Compound	Space group	Case	Functional	Remark	Result	experiment
hexagonal V<sub>4</sub>C<sub>2</sub>InSn	P-6m2, no. 187	-	r2SCAN	-	bulk modulus 156 GPa	-
tetragonal Hf<sub>3</sub>Rh<sub>4</sub>Ni	P4/mmm, no. 123	in the unit cell of Ti<sub>3</sub>Rh<sub>4</sub>Ni	r2SCAN	doubtful: the average over energy may be far from the value at the Fermi level itself, and can even change the other way	density of states within about 0.2 eV of the Fermi level 0.396 states/eV per atom	-
monoclinic Sr<sub>3</sub>Zn<sub>4</sub>Si<sub>2</sub>	C2/m, no. 12	-	SG4	doubtful: it includes the strain energy of another functional's geometry	formation energy -0.32 eV/atom	-
triclinic CdHgV<sub>2</sub>O<sub>6</sub>	P1, no. 1	-	PBEsol	-	energy relative to the P1 order with 100% unlike pairs 26.01 meV/atom	-
orthorhombic CaYAu<sub>2</sub>Ga<sub>4</sub>	Amm2, no. 38	-	r2SCAN	-	lattice constant a 6.663 Å; lattice constant b 4.491 Å; lattice constant c 10.28 Å; density 8.659 g/cm³; mean distance to the nearest neighbour 2.738 Å	-
Zr3Pd2NiAl3	P-62m	+0.5% uniaxial strain along [11-20]	SevenNet-0 (machine-learned potential)	doubtful: it relaxed to a cell whose proportions differ from the given one's by over 8%	energy relative to the unstrained cell 0.029 meV/atom; uniaxial stress, positive in tension 0.122 GPa	-
keatite (SiO2)	P43212	-	r2SCAN	-	electron effective mass 0.53 m_e	SiO2 (amorphous): electron mass 0.5 m_e (film, tunnelling effective mass, thermally grown thin oxide, Fowler-Nordheim tunnelling)
kesterite Cu2ZnSnSe4	I-4	-	PET-OMat-S (machine-learned potential)	-	volume 23.9 Å³/atom	Cu2ZnSnSe4 (I-42m): volume 22.93 Å³/atom (diffraction)
rhombohedral BaCdSn<sub>2</sub>O<sub>6</sub>	R32, no. 155	-	HSE06	-	calculated smallest direct gap 2.507 eV	-
In3GaSe3S	R3m	+3.6% shear strain between [11-20] and [0001]	SevenNet-l3i5+D3(BJ) (machine-learned potential)	-	energy relative to the unstrained cell 0.787 meV/atom; shear stress 0.248 GPa	-
orthorhombic Rb<sub>2</sub>PdS<sub>2</sub>	Cmc2<sub>1</sub>, no. 36	-	LDA	doubtful: it includes the strain energy of another functional's geometry	formation energy -1.00 eV/atom	-
tetragonal FeNb<sub>2</sub>O<sub>6</sub>	P4<sub>2</sub>/mnm, no. 136	-	PBEsol	-	volume 11.3 Å³/atom	FeNb2O6 (Pbcn): volume 11.43 Å³/atom (diffraction)
TaRh	P4/nmm	-	r2SCAN	-	formation energy -0.44 eV/atom	-
monoclinic Ir<sub>2</sub>Ni<sub>2</sub>Ge<sub>3</sub>Si	Pm, no. 6	(010) biaxial strain, ε = +3%	PET-MAD-S 1.6 (machine-learned potential)	-	volume 14.6 Å³/atom	-
orthorhombic Nb<sub>8</sub>Rh	Fmmm, no. 69	-	PBEsol	-	bulk modulus 198 GPa	-
GeSi5N8	F-43m	-	GLLB-SC	-	electron effective mass 0.40 m_e	-
orthorhombic GaAlSe<sub>3</sub>	Cmc2<sub>1</sub>, no. 36	[001] axis strained by +2%, remaining dimensions unchanged	DD-RSH-CAM	-	calculated smallest direct gap 1.937 eV	-
C5H5NSe3	P-1	-	PET-OMat-S+D3(BJ) (machine-learned potential)	-	lowest optical phonon at the zone centre (negative if imaginary) 32.92 cm⁻¹	-
triclinic BiSbS<sub>4</sub>	P-1, no. 2	-	GW (G0W0 from PBE)	-	calculated band gap 1.28 eV	-
tetragonal Ti<sub>4</sub>FeAu<sub>3</sub>	P4/mmm, no. 123	(110) biaxial strain, ε = +1.5%	EAM (force field)	-	volume 17.1 Å³/atom	-
triclinic CH<sub>3</sub>F<sub>2</sub>NOS	P-1, no. 2	(100) biaxial strain, ε = +1%	HSE06+D3	-	volume 11.6 Å³/atom	-
FeCo2Pt5Ni2	P2/m	-	PBEsol+SOC	-	magnetic moment 0.95 μB/atom	-
trigonal Ti<sub>3</sub>VS<sub>3</sub>Se<sub>5</sub>	P3m1, no. 156	ε_[1-100] = -1.5%, uniaxial	rev-vdW-DF2	-	density of states within about 0.4 eV of the Fermi level 0.491 states/eV per atom; spin polarisation near the Fermi level -10.40 %; largest spin moment on one atom 0.720 μB; energy relative to the unstrained cell 1.677 meV/atom; uniaxial stress, positive in tension -1.715 GPa	-
tetragonal WCo<sub>3</sub>Ni<sub>4</sub>	I4/mmm, no. 139	-	r2SCAN	doubtful: it includes the strain energy of another functional's geometry	formation energy 0.04 eV/atom	-
orthorhombic Hf<sub>4</sub>Zr<sub>2</sub>FeAs<sub>2</sub>	Amm2, no. 38	ε_[010] = -3%, uniaxial	PBEsol	-	density of states within about 0.2 eV of the Fermi level 0.926 states/eV per atom; energy relative to the unstrained cell 9.170 meV/atom; uniaxial stress, positive in tension -5.066 GPa	-
hexagonal Na<sub>3</sub>Ba<sub>3</sub>Sb<sub>2</sub>Bi	P-62m, no. 189	shear strain of +3.6% between the [11-20] and [0001] directions	PBEsol	-	hole mass (harmonic mean over directions) 0.204 m_e; energy relative to the unstrained cell 3.355 meV/atom; shear stress 0.858 GPa	-
monoclinic TiSiO<sub>4</sub>	P2<sub>1</sub>, no. 4	-	HSE06	-	calculated band gap 5.44 eV	-
orthorhombic Ta<sub>6</sub>CrOsRu<sub>4</sub>	Immm, no. 71	-	PBEsol	-	density 15.66 g/cm³; mean distance to the nearest neighbour 2.675 Å; lattice constant a 4.363 Å; lattice constant b 6.395 Å; lattice constant c 13.17 Å; mean distance from the Ta site to its 14 nearest neighbours 2.890 Å	-
rhombohedral Be<sub>2</sub>Zn<sub>5</sub>Se<sub>2</sub>Te<sub>5</sub>	R3m, no. 160	-	HSE06	doubtful: it includes the strain energy of another functional's geometry	formation energy -0.60 eV/atom	-
tetragonal Ba<sub>3</sub>Lu<sub>2</sub>O<sub>6</sub>	I4/mmm, no. 139	-	LAK	doubtful: the cell isn't fully relaxed	volume 18.6 Å³/atom	-
tetragonal Ni<sub>2</sub>AuIn	P4/mmm, no. 123	-	HSE06	doubtful: it includes the strain energy of another functional's geometry	formation energy -0.13 eV/atom	-
monoclinic Au<sub>3</sub>Cu<sub>4</sub>In<sub>2</sub>	C2/m, no. 12	in the unit cell of Au<sub>3</sub>Ag<sub>4</sub>In<sub>2</sub>	HSE06	-	calculated band gap 0.00 eV	-